Calculated properties

crystal; space group; method; result; experiment
Ba4GaON3; Pbca; hybrid DFT (HSE06); "theoretical least direct gap 2.20 eV; theoretical band gap with spin-orbit coupling 2.16 eV"; -
Sc6SeS5; C2/m, #12; DFT (r2SCAN); "shear modulus 57 GPa; Young's modulus 143 GPa"; -
In2CdSe4; R-3m, #166; HSE06+D3; net moment 0.00 μB per atom; -
SnGa4In2ZnN8; P-4, #81; DFT (r2SCAN); bulk modulus 168 GPa; -
AgCa2IO6; Pnnm, #58; hybrid DFT (HSE06); net moment 0.00 μB per atom; -
Sn2ZrO6; Pbcn, #60; DFT (r2SCAN); "density 6.48 g/cm³; energy above competing phases 31 meV/atom; cohesive energy 5.71 eV/atom"; -
Mo4Y2O15; P2_1/c, #14; DFT (r2SCAN); volume 15.9 Å³ per atom; volume = 15.79 Å³/atom (293 K, diffraction)
SnGe8(2-1-14) surface; P-3, #147; r²SCAN+rVV10; surface energy 1.26 J/m²; -